Calculated properties

DFT-PBE run on rhombohedral Sc₃YBN₅ (R3m) finished: density = 4.635 g/cm³, mean distance to the nearest neighbour = 2.193 Å, lattice constant a = 3.166 Å, lattice constant c = 37.71 Å, mean distance from the B site to its 6 nearest neighbours = 2.056 Å
PBE+D3(BJ) run on trigonal ordered AlSe₀.₅S₀.₅ (P3̄m1) finished: density = 2.988 g/cm³, mean distance to the nearest neighbour = 2.382 Å, lattice constant a = 3.636 Å, lattice constant c = 16.02 Å, mean distance from the Al site to its 4 nearest neighbours = 2.428 Å
rVV10 run on ReMoTe4 (Pm) finished: density = 8.163 g/cm³, mean distance to the nearest neighbour = 2.752 Å, lattice constant a = 6.391 Å, lattice constant b = 3.548 Å, lattice constant c = 14.23 Å, mean distance from the Re site to its 8 nearest neighbours = 2.821 Å
DFT-PBEsol run on orthorhombic CoFe (Cmmm) finished: density = 8.714 g/cm³, mean distance to the nearest neighbour = 2.413 Å, lattice constant a = 2.779 Å, lattice constant b = 3.990 Å, lattice constant c = 3.945 Å, shortest distance from Co to another atom = 2.413 Å; vs expt.: CoFe (wairauite, Pm-3m): density 8.2 g/cm³
DFT-PBEsol run on trigonal Sn₂HgSeTe₂ (P3m1) finished: density = 7.623 g/cm³, mean distance to the nearest neighbour = 3.006 Å, lattice constant a = 4.305 Å, lattice constant c = 10.48 Å, mean distance from the Hg site to its 6 nearest neighbours = 2.996 Å
DFT-PBE run on tetragonal InNiO₃ (P4mm) (remark: not the ground state) finished: density = 6.241 g/cm³, mean distance to the nearest neighbour = 1.952 Å, lattice constant a = 3.614 Å, lattice constant c = 4.514 Å, mean distance from the In site to its 4 nearest neighbours = 2.247 Å
DFT-PBE run on rhombohedral FeCo₃GeSi₃ (R3) finished: density = 7.137 g/cm³, mean distance to the nearest neighbour = 2.322 Å, lattice constant a = 6.336 Å, lattice constant c = 7.820 Å, mean distance from the Fe site to its 13 nearest neighbours = 2.570 Å
DFT-PBEsol run on TiCo3Al2 (P-3m1) finished: density = 6.593 g/cm³, mean distance to the nearest neighbour = 2.470 Å, lattice constant a = 4.038 Å, lattice constant c = 4.969 Å, mean distance from the Co site to its first shell of neighbours = 2.604 Å
DFT-PBE run on cubic CoRu (Pm3̄m) finished: density = 10.63 g/cm³, mean distance to the nearest neighbour = 2.532 Å, lattice constant a = 2.923 Å, mean distance from the Ru site to its 8 nearest neighbours = 2.532 Å
DFT-r2SCAN run on monoclinic HgZn₅Te₆ (Pm) finished: density = 6.039 g/cm³, mean distance to the nearest neighbour = 2.657 Å, lattice constant a = 7.574 Å, lattice constant b = 4.380 Å, lattice constant c = 10.72 Å, β of the conventional cell = 90.00 °
rev-vdW-DF2 run on Ti2PtS2Se4 (P3m1) finished: density = 6.002 g/cm³, mean distance to the nearest neighbour = 2.494 Å, lattice constant a = 3.555 Å, lattice constant c = 16.96 Å, mean distance from the Ti site to its 6 nearest neighbours = 2.537 Å
DFT-PBEsol run on tetragonal TiMoN₂ (P4/mmm) finished: density = 7.436 g/cm³, mean distance to the nearest neighbour = 2.122 Å, lattice constant a = 3.001 Å, lattice constant c = 4.262 Å, mean distance from the Mo site to its 6 nearest neighbours = 2.125 Å
DFT-PBEsol run on LuInGa2O6 (R3) finished: density = 7.853 g/cm³, mean distance to the nearest neighbour = 1.981 Å, lattice constant a = 5.285 Å, lattice constant c = 13.77 Å, mean distance from the Lu site to its 6 nearest neighbours = 2.205 Å
DFT-PBE run on tetragonal TiSnS₄ (P4̄m2) finished: density = 3.908 g/cm³, mean distance to the nearest neighbour = 2.449 Å, lattice constant a = 4.253 Å, lattice constant c = 6.925 Å, mean distance from the Ti site to its 4 nearest neighbours = 2.376 Å
DFT-PBE run on NbSiC2 (R3m) finished: density = 4.858 g/cm³, mean distance to the nearest neighbour = 1.966 Å, lattice constant a = 3.206 Å, lattice constant c = 16.70 Å, mean distance from the Nb site to its 4 nearest neighbours = 2.088 Å
DFT-PBE run on antiperovskite Mn₃PdN, collinear AFM, moments changing sign from one (111) plane to the next (remark: doubtful) finished: density = 7.985 g/cm³
DFT-PBE run on tetragonal Ga₄P₃Bi (P4̄m2) finished: density = 5.122 g/cm³, mean distance to the nearest neighbour = 2.453 Å, lattice constant a = 4.039 Å, lattice constant c = 11.54 Å, mean distance from the P site to its 4 nearest neighbours = 2.421 Å
DFT-PBE run on rhombohedral InBPSb (R3m) finished: density = 5.173 g/cm³, mean distance to the nearest neighbour = 2.209 Å, lattice constant a = 3.952 Å, lattice constant c = 19.82 Å, mean distance from the B site to its 4 nearest neighbours = 2.290 Å
DFT-PBEsol run on rhombohedral CrPbSTe (R3m) (remark: not the ground state) finished: density = 7.670 g/cm³, mean distance to the nearest neighbour = 2.685 Å, lattice constant a = 3.511 Å, lattice constant c = 25.49 Å, mean distance from the Cr site to its 6 nearest neighbours = 2.520 Å
DFT-PBEsol run on TiPdGe (P-62m) finished: density = 8.238 g/cm³, mean distance to the nearest neighbour = 2.550 Å, lattice constant a = 6.554 Å, lattice constant c = 3.688 Å, mean distance from the Pd site to its 12 nearest neighbours = 2.791 Å; vs expt.: a = 6.603, c = 3.7 Å (293 K, diffraction)
DFT-PBE run on cubic K₂TlIn (F4̄3m), uniaxial strain ε = -2.4% along [110] finished: density = 4.829 g/cm³, mean distance to the nearest neighbour = 3.489 Å, shortest distance from K to its first shell of neighbours = 3.520 Å, longest distance from K to its first shell of neighbours = 3.563 Å, mean transverse strain = 0.819 %
PBE+D3(BJ) run on orthorhombic AlB₃As₄ (Imm2) finished: density = 3.920 g/cm³, mean distance to the nearest neighbour = 2.011 Å, lattice constant a = 3.516 Å, lattice constant b = 13.82 Å, lattice constant c = 6.262 Å, mean distance from the As site to its first shell of neighbours = 2.013 Å
DFT-PBE run on rhombohedral ordered MgSi₀.₅Ge₀.₅O₃ (R3) finished: density = 4.254 g/cm³, mean distance to the nearest neighbour = 1.867 Å, lattice constant a = 4.904 Å, lattice constant c = 13.79 Å, mean distance from the Si site to its 6 nearest neighbours = 1.824 Å
DFT-PBEsol run on orthorhombic Cd₂CrGe₂ (Imm2) finished: density = 6.805 g/cm³, mean distance to the nearest neighbour = 2.609 Å, lattice constant a = 4.601 Å, lattice constant b = 5.952 Å, lattice constant c = 7.522 Å, mean distance from the Cd site to its 8 nearest neighbours = 2.836 Å
DFT-PBEsol run on trigonal In₃BN₄ (P3m1) finished: density = 6.492 g/cm³, mean distance to the nearest neighbour = 1.930 Å, lattice constant a = 3.331 Å, lattice constant c = 10.94 Å, mean distance from the B site to its 4 nearest neighbours = 1.859 Å
DFT-PBEsol run on MoIrCoNi (Pmmm) finished: density = 13.61 g/cm³, mean distance to the nearest neighbour = 2.569 Å, lattice constant a = 3.632 Å, lattice constant b = 3.634 Å, lattice constant c = 3.752 Å, mean distance from the Mo site to its 12 nearest neighbours = 2.597 Å
DFT-PBE run on trigonal ordered Ga₀.₅Sc₀.₅N (P3m1) finished: density = 4.479 g/cm³, mean distance to the nearest neighbour = 2.007 Å, lattice constant a = 3.391 Å, lattice constant c = 5.313 Å, mean distance from the Sc site to its 4 nearest neighbours = 2.080 Å
DFT-r2SCAN run on tetragonal NaTiO₃ (P4mm) finished: density = 3.029 g/cm³, mean distance to the nearest neighbour = 1.960 Å, lattice constant a = 3.599 Å, lattice constant c = 5.030 Å, mean distance from the Na site to its 8 nearest neighbours = 2.601 Å
DFT-PBEsol run on chalcopyrite CuGaSe2 (I-42d) finished: density = 5.616 g/cm³, mean distance to the nearest neighbour = 2.397 Å, lattice constant a = 5.575 Å, lattice constant c = 11.08 Å, mean distance from the Se site to its 4 nearest neighbours = 2.409 Å; vs expt.: density 5.57 g/cm³ (chalcopyrite, 298 K), a = 5.614, c = 11.022 Å (chalcopyrite, X-ray diffraction)
DFT-PBE run on orthorhombic SeMoO₆ (Cmmm) finished: density = 4.136 g/cm³, mean distance to the nearest neighbour = 1.818 Å, lattice constant a = 7.178 Å, lattice constant b = 12.32 Å, lattice constant c = 7.379 Å, mean distance from the Se site to its 6 nearest neighbours = 1.819 Å
DFT-PBEsol run on hexagonal BaPtIn (P6̄m2) finished: density = 8.589 g/cm³, mean distance to the nearest neighbour = 2.969 Å, lattice constant a = 4.648 Å, lattice constant c = 4.622 Å, mean distance from the In site to its 3 nearest neighbours = 2.683 Å
DFT-PBE run on ZnGeN2 (R3m) finished: density = 5.753 g/cm³, mean distance to the nearest neighbour = 1.892 Å, lattice constant a = 3.224 Å, lattice constant c = 15.97 Å